PdPtF6 [R-3] by hybrid DFT (HSE06) (remark: doubtful: it relaxed to a cell whose proportions differ from the given one's by over 8%) → volume 14.6 Å³/atom [measured: volume = 13.11 Å³/atom (diffraction)]
cubic AlZnMg [F-43m, cubic] by hybrid DFT (HSE06) → volume 19.7 Å³/atom
monoclinic Na4SiCN4 [C2/m, monoclinic] by SCAN0 → calculated VBM–CBM gap 3.11 eV
tetragonal RbCsGeBr4 [I4mm, tetragonal], +1% (110) biaxial strain by r²SCAN+D3(BJ)-ATM → strain energy 0.755 meV per atom, mean in-plane normal stress in the tension-positive convention 0.319 GPa
orthorhombic BiAuOTe [Cmme, orthorhombic] by DFT (PBEsol) (remark: without LO-TO splitting) → maximum zone-center phonon frequency (no LO-TO splitting) 369 cm^-1
KLaS2 [R-3m] by revTPSS → volume 29.2 Å³/atom [measured: volume = 28.79 Å³/atom (300 K, diffraction)]
tetragonal GaZnNiCo [I-4m2, tetragonal] by DFT (PBEsol) → volume 11.5 Å³/atom
orthorhombic CsPbBr3 [Pnma] by DFT (PBEsol) → volume 36.7 Å³/atom [measured: volume = 39.66 Å³/atom (293 K, diffraction)]
MgCN2 [P63/mmc] by DFT (PBEsol) → wavenumber of the lowest-lying optical phonon at the Brillouin zone centre (negative if imaginary) 30.34 cm^-1, average lattice thermal conductivity at 300 K 21.77 W/m-K, lattice thermal conductivity κ⊥ (normal to c) at 300 K 21.62 W/m-K, phonon thermal conductivity along the c-axis at 300 K 22.06 W/m-K, Tr(κL)/3 at 300 K with zero isotopic mass variance 22.36 W/m-K
trigonal Ga3AlP4 [P3m1, trigonal], under +1.8% shear between [0001] and [1-100] by DFT (r2SCAN) → wavenumber of the lowest-lying optical phonon at the Brillouin zone centre (negative if imaginary) 67.33 cm^-1
trigonal Hf3C2F [P-3m1, trigonal] by SevenNet-0 (machine-learned potential) → wavenumber of the lowest-lying optical phonon at the Brillouin zone centre (negative if imaginary) 81.15 cm^-1
pyroxene-type GaBiO3 by DFT (PBEsol) → wavenumber of the lowest-lying optical phonon at the Brillouin zone centre (negative if imaginary) 16.98 cm^-1, average ε∞ 5.323, zero-frequency electronic refractive index (directional average) 2.307
trigonal Ga2SbN2As [P3m1, trigonal], cell parameters taken from Ga2AlN2As by DFT (PBEsol) → D(E) averaged from about 0.2 eV below to about 0.2 eV above EF 0.316 states/eV per atom, c-axis Drude plasma frequency 2.970 eV, ⟨ρλ⟩ (orientational average) 17.54 10⁻¹⁶ Ω m², basal-plane resistivity scaling figure of merit (ρ0λ) 14.92 10⁻¹⁶ Ω m²
GaB2NAs2 [P3m1], at 6 GPa by PBE0 → calculated VBM–CBM gap 1.72 eV
rhombohedral PbB2ZrO6 [R-3, rhombohedral] by SevenNet-l3i5 (machine-learned potential) → bulk modulus B 102 GPa
orthorhombic AgNiCaSi2 [F222, orthorhombic] by DFT (r2SCAN) → cell length a 5.845 Å, length of lattice vector b 5.880 Å, lattice constant c 9.918 Å, D_calc 5.121 g/cc, mean nearest-neighbor separation 2.554 Å, mean nearest-neighbour (NN) distance of calcium for a coordination number of 16 3.196 Å
tetragonal Mo4NbTa7 [I4/mmm, tetragonal] by HSE03 → calculated VBM–CBM gap 0.00 eV
Ta8MnMo [P-1] by hybrid DFT (HSE06) → calculated VBM–CBM gap 0.00 eV
trigonal Ni2IrRu3 [P3m1, trigonal] by PET-OMat-S (machine-learned potential) → volume 13.1 Å³/atom
4H-Ag [P63/mmc], -2.4% uniaxial strain along [11-20] by r²SCAN+D3(BJ) → D(E) averaged from about 0.2 eV below to about 0.2 eV above EF 0.261 states/eV per atom, average vF 14.36 10⁵ m/s, longitudinal stress in uniaxial tension (+) or compression (−) -2.726 GPa
trigonal As5P3 [P3m1, trigonal], uniaxial strain ∥ [11-20]: +1% by r²SCAN+rVV10 → D(E) averaged from about 0.2 eV below to about 0.2 eV above EF 0.126 states/eV per atom
hexagonal Mo3TiN4 [P-6m2, hexagonal] by DFT (PBEsol) → cell length a 2.827 Å, lattice constant c 11.22 Å, D_calc 8.371 g/cc, mean nearest-neighbor separation 2.130 Å
Ti3VCr2N6 [C2/m] by HSE12 → total magnetic moment per atom 0.58 μ_B/atom
rhombohedral Al4Ga3Sb7 [R3m, rhombohedral] by DFT (PBEsol) → electron effective mass 0.04 mₑ
tetragonal Pt3SrP [I4mm, tetragonal], cell parameters taken from CaPt3P by DFT (r2SCAN) → c-axis resistivity–mean free path product 7.959 10⁻¹⁶ Ω m²
tetragonal GaIr2Mn [P4/mmm, tetragonal] by SevenNet-0 (machine-learned potential) (remark: doubtful: it relaxed to a cell whose proportions differ from the given one's by over 8%; without LO-TO splitting) → maximum zone-center phonon frequency (no LO-TO splitting) 196 cm^-1
La2Al3Ge [P-6m2], on the lattice of Sr2Al3Ge by optB86b-vdW → D(E) averaged from about 0.2 eV below to about 0.2 eV above EF 0.505 states/eV per atom
Heusler InNi2Ti by hybrid DFT (HSE06) → D(E) averaged from about 0.2 eV below to about 0.2 eV above EF 0.583 states/eV per atom, average vF 4.176 10⁵ m/s
orthorhombic CaSr2F6 [Immm, orthorhombic] by r²SCAN+D3(BJ)-ATM → formation energy from the elements -4.27 eV per atom
trigonal B3AlP2Sb2 [P3m1, trigonal] by DFT-LDA → D(E) averaged from about 0.2 eV below to about 0.2 eV above EF 0.199 states/eV per atom
monoclinic HgPbSTe [Cm, monoclinic] by DFT (PBEsol) → formation energy from the elements -0.24 eV per atom
tetragonal GaScCu2Se4 [I-42m, tetragonal] by N12 → volume 22.6 Å³/atom